Simulation summary

DFT-HSE06 gives ZrSiO4 (F-43m) a theoretical electronic band gap of 6.39 eV. When ZrSiO4 (I41/amd) is measured, the band gap is 7.1 eV (estimate from synchrotron-excited luminescence spectra). DFT-PBEsol predicts that hexagonal BaAuBi (P6_3/mmc, hexagonal) (cell parameters taken from BaAgBi) has a stiffness matrix element C44 of 21.92 GPa, a Hill-averaged Poisson ratio of 0.263, a longitudinal sound speed in the polycrystalline material of 2.806 km s⁻¹, a shear sound speed (polycrystalline) of 1.592 km s⁻¹ and a Debye characteristic temperature from elastic data of 166.2 K. PET-MAD-S 1.6 (machine-learned potential) gives Pd4Al3Si (R3) an average volume per atom of 14.2 A^3/atom. r2SCAN+rVV10 gives monoclinic YLuSi2O7 (C2/m, monoclinic) (-0.5% (100) biaxial strain) a theoretical Eg^dir of 5.287 eV. rVV10 gives 2H-WS2 (P63/mmc) a stiffness matrix element C33 of 59.47 GPa, a stiffness matrix element C44 of 14.58 GPa and a Hill-averaged Poisson ratio of 0.234. DFT-PBE gives monoclinic Pd2SiGe (P2_1, monoclinic) an electronic density of states near the Fermi level (within about 0.2 eV) of 0.306 states/eV per atom. PET-MAD-S 1.6 (machine-learned potential) predicts that CsCl-type LuHg (Pm-3m) (remark: without LO-TO splitting) has an ω_max(Γ) of 83 cm⁻¹. MACE-MPA-0+D3(BJ) (machine-learned potential) predicts that orthorhombic CdHgS2 (Pmn2_1, orthorhombic) (remark: without LO-TO splitting) has an ω_max(Γ) of 274 cm⁻¹. DFT-PBEsol gives monoclinic TiTaWSi6 (P2, monoclinic) (+3% strain applied along the [001] axis) an electronic density of states near the Fermi level (within about 0.2 eV) of 0.351 states/eV per atom, a strain energy per atom of 13.04 meV atom⁻¹ and an axial stress under uniaxial loading (tensile positive) of 9.896 GPa. DFT-r2SCAN gives orthorhombic CdZn3S2Te2 (Cmm2, orthorhombic) (+1.5% axial strain along [001] at fixed cross-section) a me* of 0.14 m_e. AM05 gives orthorhombic Sn2GeSiO8 (Cmm2, orthorhombic) (+1% (001) biaxial strain) an average volume per atom of 10.7 A^3/atom. DFT-PBEsol predicts that B2 LiAu (strained +4.5% in shear between [001] and [110]) (remark: doubtful) has a ⟨vF⟩ of 8.833 10⁵ m/s.